DFT-r2SCAN run on cadmium tin oxide (CdSnO3) in R3c, #161 finished: V/N = 12.4 Å³ per atom
DFT-HSE06 run on ZrKAsO5 in C2/c, #15 finished: V/N = 14.6 Å³ per atom
TPSS run on chalcopyrite BeGeN2 finished: direction-averaged hole mass m_h (harmonic mean) = 0.515 m₀
MS-B86bl run on intermetallic MgInCu4 in F-43m, #216 finished: DOS near E_F (about ±0.2 eV) = 0.452 states/eV per atom
optB88-vdW run on calcium vanadium boride (CaVB4) in P6/mmm, #191 finished: heat of formation = -0.51 eV per atom
HSE12+SOC run on 1T-PtTe2, +1% [11-20] uniaxial strain finished: DOS near E_F (about ±0.2 eV) = 0.294 states/eV per atom, mean Fermi velocity ⟨v_F⟩ = 5.001 10⁵ m/s, elastic strain energy = 0.999 meV per atom, stress along the uniaxial loading direction (positive for tension) = 1.117 GPa
DFT-r2SCAN run on AgCdPO4 in I-4, #82 finished: heat of formation = -1.69 eV per atom
HISS+SOC run on barium strontium silver selenide (Ba3SrAg4Se6) in Cm, #8 finished: calculated electronic band gap = 2.30 eV
DFT-HSE06 run on intermetallic MgSc2Ru in P4/mmm, #123 finished: heat of formation = -0.54 eV per atom
DFT-HSE06 run on ZnAsP in I212121 finished: heat of formation = -0.19 eV per atom
r²SCAN+rVV10 run on MnPt8 in I4/mmm finished: DOS near E_F (about ±0.2 eV) = 0.930 states/eV per atom, spin polarisation of the electronic states near the Fermi level = 15.66 %, largest atomic spin magnetic moment = 4.098 μB
HISS+SOC run on titanium ruthenium cobalt phosphide (TiRuCoP2) in I-4m2, #119, at the lattice parameters of ScRuCoP2 finished: calculated electronic band gap = 0.00 eV
DFT-r2SCAN run on titanium bismuth sulfide (Ti2Bi5S12) in C2/m, #12 (remark: without LO-TO splitting) finished: highest phonon wavenumber at q = 0 (without LO–TO splitting) = 361 1/cm
DFT-PBEsol run on Ca2Cu2AsSb in P-6m2 finished: frequency of the lowest Γ-point optical mode (negative values denote imaginary frequencies) = 50.66 1/cm
BLYP run on SrMgLa2 in Fm-3m finished: frequency of the lowest Γ-point optical mode (negative values denote imaginary frequencies) = 81.37 1/cm
PBEsol+DMFT run on SnTiS2Te2 in P3m1, #156 finished: max. long-lived d moment (PM state) = 0.055 μB, highest instantaneous on-site magnetic moment of the d electrons = 1.541 μB, mass enhancement m*/m = 1.110
BLYP run on intermetallic NbAu2 in I4/mmm, #139 (remark: doubtful: the cell is unstable against strain in DFT) finished: elastic constant C11 = 141.4 GPa, elastic constant C12 = 167.3 GPa, elastic constant C13 = 143.6 GPa, elastic constant C33 = 169.6 GPa, elastic constant C44 = 62.98 GPa
DFT-PBEsol run on CdSr2O2ClBr in I4mm, #107 (remark: without LO-TO splitting) finished: highest phonon wavenumber at q = 0 (without LO–TO splitting) = 569 1/cm
HSEsol run on intermetallic CaGa3 in Pm-3m, #221 finished: DOS near E_F (about ±0.2 eV) = 0.351 states/eV per atom, mean Fermi velocity ⟨v_F⟩ = 9.772 10⁵ m/s, G_VRH = 39.83 GPa, E_VRH = 95.41 GPa, elastic constant C11 = 97.37 GPa, elastic constant C12 = 30.19 GPa
MACE-MPA-0 (machine-learned potential) run on tantalum silicide (Ta2Si) in I4/mcm, #140, +1.2% [100] uniaxial strain (remark: without LO-TO splitting) finished: highest phonon wavenumber at q = 0 (without LO–TO splitting) = 372 1/cm
PBEsol+D3(BJ) run on Rb2AuH5 in I4mm, +3.6% biaxial strain in the (001) plane finished: calculated electronic band gap = 1.62 eV
DFT-r2SCAN run on copper nickel silicide (CuNi2Si) in I4/mcm, #140, at the lattice parameters of PtNi2Si finished: mean distance to the closest neighbouring atom = 2.373 Å, average distance from the Cu site to its 12 nearest neighbors = 2.589 Å
DFT-r2SCAN run on In5PAs2Sb2 in C2/m, +6.75% shear strain between [001] and [010] finished: DOS near E_F (about ±0.2 eV) = 0.453 states/eV per atom, elastic strain energy = 10.13 meV per atom, τ = 1.884 GPa
HSE12 run on intermetallic MgMnPt2 in Pmmm, #47, under 1.5 GPa pressure finished: calculated electronic band gap = 0.00 eV
r²SCANh run on Cu2GaBTe4 in I-4 finished: calculated electronic band gap = 1.62 eV
DFT (LDA) run on Zn3HgS2Te2 in R3m, #160 finished: V/N = 24.3 Å³ per atom
revM06 run on HgF in I4/mmm, at 8 GPa finished: calculated min. direct gap = 5.265 eV
DFT-r2SCAN run on magnesium scandium gallium oxide (MgScGaO4) in Imma, #74 (remark: doubtful) finished: direction-averaged hole mass m_h (harmonic mean) = 1.129 m₀
MACE-MPA-0 (machine-learned potential) run on hafnium zirconium tantalum nitride (Hf2ZrTaN4) in P3m1, #156 finished: heat of formation = -1.60 eV per atom
DFT-PBEsol run on tin oxide (SnO2) in I-4, #82 finished: V/N = 23.9 Å³ per atom; vs experimental value: SnO2 (P42/mnm): volume 11.92 Å³/atom (diffraction)
DFT (LDA) run on beta-As2Te3 in R-3m, #166, +1.6% (0001) biaxial strain finished: frequency of the lowest Γ-point optical mode (negative values denote imaginary frequencies) = 33.13 1/cm
r²SCAN+D4 run on In3AsS3 in Cm, #8 (remark: doubtful) finished: relative permittivity ε_r (electronic contribution, averaged over directions) = 6.599, n_avg (long-wavelength limit, mean over directions) = 2.569